{"formula": "BaIn₄Te₇", "sg": "Pmn2₁", "xc": "G0W0 from r²SCAN, with spin-orbit coupling where it matters, averaged at 300 K, over all directions", "average electron effective mass (G0W0) [m₀]": 0.404}
{"formula": "ZrPdGe", "sg": "Pnma", "xc": "r2SCAN", "hardening of the highest Raman-active phonon for 1% linear compression [cm-1]": 15.1}
{"formula": "Mn₁₂Ge₅", "sg": "I4/m", "xc": "r2SCAN", "average volume per atom [Å3/atom]": 16}
{"formula": "Hg₄TeSe₃", "sg": "R3m", "xc": "r²SCAN+rVV10", "average volume per atom [Å3/atom]": 30}
{"formula": "Cd2ZnTe2Se", "sg": "I-4m2", "xc": "r²SCAN+rVV10", "bulk modulus K [GPa]": 49}
{"formula": "Rb₂KFeF₆", "sg": "Fm3̄m", "xc": "r²SCAN+U", "remark": "the magnetic order is undecided", "site magnetic moment (max.) [Bohr magnetons]": 4.09, "net magnetization [T]": 0.33, "lowest energy among non-FM spin configurations, referenced to FM [meV per magnetic atom]": 0.0}
{"formula": "Li11ZrSb5", "sg": "Cm", "xc": "r2SCAN", "optical permittivity ε_opt": 9.37}
{"formula": "Ba₂LuBiO₆", "sg": "R3̄", "xc": "r²SCANh", "remark": "without LO-TO splitting", "highest Γ-point phonon frequency [cm-1]": 713}
{"formula": "Ba₃SrZn₂W₂O₁₂", "sg": "R3m", "xc": "r2SCAN", "r2SCAN Boltzmann-transport lattice thermal conductivity κ_l along the best-conducting direction at 300 K [W m⁻¹ K⁻¹]": 2.34}
{"formula": "Sm₄O₄Se₃", "sg": "Amm2", "xc": "r²SCAN+rVV10", "bulk modulus K [GPa]": 96}
{"formula": "C-type AlP3O9", "sg": "Cc", "xc": "r2SCAN", "ε_s": 6}
{"formula": "VO", "sg": "Pmmn", "observed": "VO (Fm-3m): volume 8.57 Å³/atom (diffraction)", "xc": "r²SCAN, at 300 K with vibrations", "equilibrium volume at 300 K (r2SCAN + phonons) [Å3/atom]": 9.84}
{"formula": "YB₆", "sg": "Pm3̄m", "xc": "PBEsol", "magnetic moment [Bohr magnetons per atom]": 0.0}
{"formula": "CuMg₂InSe₄", "sg": "Cm", "xc": "r2SCAN", "κ_lat along the a axis at 300 K from the phonon Boltzmann equation in r2SCAN [W m⁻¹ K⁻¹]": 3.85, "lattice contribution to the thermal conductivity along b at 300 K (Boltzmann transport, r2SCAN meta-GGA) [W m⁻¹ K⁻¹]": 4.42, "κ_ph ∥ c (300 K, BTE, r2SCAN) [W m⁻¹ K⁻¹]": 3.22, "r2SCAN BTE mean free path Λ_50 at 50% thermal conductivity accumulation at 300 K [nm]": 68.4, "isotopically pure average lattice thermal conductivity at 300 K (r2SCAN, BTE) [W m⁻¹ K⁻¹]": 3.90, "r2SCAN BTE 4ph share of heat-carrying phonon scattering at T = 300 K [%]": 16.0}
{"formula": "CaCu₂O₄", "sg": "I4₁/a", "xc": "r²SCAN+U", "average volume per atom [Å3/atom]": 11}
{"formula": "HgAs2O6", "sg": "P-31m", "xc": "full matrix elements in PBEsol, on HSE06's bands", "μ_e from full e–ph matrix elements [cm2/V·s]": 190}